According to PBE+D3, InAlPSb (R3m) has a D(E) averaged from about 0.4 eV below to about 0.4 eV above E_F of 0.101 states/eV per atom.

According to PET-OMat-S (machine-learned potential), OsRuB4 (Pmm2) has a V/N of 9.2 Å^3/atom.

At the DFT-r2SCAN level, a Sb-on-Ta substitution (Sb(Ta)) in a sheet of TaS2 (1-in-12 replacement) (remark: doubtful: it includes the strain energy of another functional's geometry) shows a substitution energy of 3.14 eV.

According to DFT-r2SCAN, a neutral B interstitial (B(i)) in ZrTi3Si4 (Pm) (32 atoms per supercell) (remark: doubtful: the average over energy may be far from the value at the Fermi level itself, and can even change the other way) has a D(E) averaged from about 0.4 eV below to about 0.4 eV above E_F of 0.379 states/eV per atom.

According to PET-OMat-S (machine-learned potential), Bi substituting for Te in Ge4TeSe3 (R3m) (1 in 4) has a substitution energy of 0.96 eV.

According to PBEsol+D3, Bi2Sb2SeTe5 (P-1) has a calculated occupied-unoccupied gap of 0.138 eV.

According to DFT-PBEsol, LaNi2Ge2 (1 0 0) (I4/mmm) (slab thickness = 8.3 Å) has a D(E) averaged from about 0.2 eV below to about 0.2 eV above E_F of 0.685 states/eV per atom.

According to DFT-r2SCAN, a Ge-on-Sb substitution (Ge(Sb)) in Bi2SbSe3 (P-3m1) (1-in-4 replacement) has a substitution energy of 0.04 eV.

According to DFT-PBEsol, Na2TaNbO6 (R3) has a density of 5.806 g cm⁻³, a mean nearest-neighbour distance of 2.020 angstrom, a lattice parameter a of 5.493 angstrom, a c-axis lattice parameter of 13.66 angstrom and an avg. distance from Na to its 6 NNs of 2.505 angstrom.

According to HSE06@PBE, a 2D slab of InGaSeTe (P3m1) (1L) (remark: doubtful) has an electron affinity (EA) of 3.42 eV.

At the DFT-PBE level, the (001) surface of WTiIr2O8 (Immm) (9.8 Å film) shows a vacuum work function of 5.26 eV.

According to DFT (LDA), a Ni-on-Ag substitution (Ni(Ag)) (site 1 of 3) in Ag3Cu3Sn2 (Pm) (with 16.7% nickel) has a D(E) averaged from about 0.4 eV below to about 0.4 eV above E_F of 0.280 states/eV per atom.

According to DFT-r2SCAN, Nb2O5 (Cm) has a V/N of 12.8 Å^3/atom. When Nb2O5 (C2/c) is measured, the volume is 11.91 Å³/atom (diffraction).

At the DFT-PBE level, the (110) surface of InN (F-43m) (10.7 Å film) shows an electron affinity (EA) of 4.80 eV. As measured, InN (P63mc) has an electron affinity of 5.7 eV.

According to DFT-PBE, the (10-11) surface of Ag (R-3m) (12.3 Å film) (remark: doubtful: it includes the strain energy of another functional's geometry) has a specific surface energy of 0.74 J/m². When Ag (Fm-3m) is measured, the mean surface energy is 1.14 J/m² (crystal-vapour).

At the MS2 level, a 2D slab of NbSSe (R3m) (2 monolayers) shows a D(E) averaged from about 0.2 eV below to about 0.2 eV above E_F of 0.875 states/eV per atom.